Crystal, Symmetry, Functional, Remark, Result, observed
Bi3SrO4I3, "I4mm, tetragonal", HSE, -, calculated least direct gap 0.86 eV; calculated band gap with spin-orbit coupling 0.37 eV; calculated least direct gap with spin-orbit coupling 0.37 eV, -
YbSmSe3, "Cmcm, orthorhombic", HSE, 4f levels left out, calculated least direct gap 1.12 eV, -
SrCu2F11, I4/mcm, HSE, -, calculated least direct gap 2.44 eV, -
ZrSc2Li2S6, "C2/m, monoclinic", HSE, -, calculated least direct gap 2.77 eV; calculated band gap with spin-orbit coupling 2.19 eV, -
C19H14Cl2O2, "P-1, triclinic", HSE, -, calculated least direct gap 4.46 eV; calculated band gap with spin-orbit coupling 4.45 eV, -
LaAs3O9, Cmcm, HSE, -, calculated least direct gap 2.95 eV; calculated band gap with spin-orbit coupling 2.95 eV, -
Ba2PdH2S10O34, P-1, HSE, -, calculated least direct gap 3.83 eV; calculated band gap with spin-orbit coupling 3.80 eV, -
Ag2Se, "Pnma, orthorhombic", HSE, -, calculated least direct gap 0.35 eV; calculated band gap with spin-orbit coupling 0.27 eV; calculated least direct gap with spin-orbit coupling 0.33 eV, "Ag2Se (P212121): band gap 0.08 eV (293 K), band gap 0.2 eV (polycrystal)"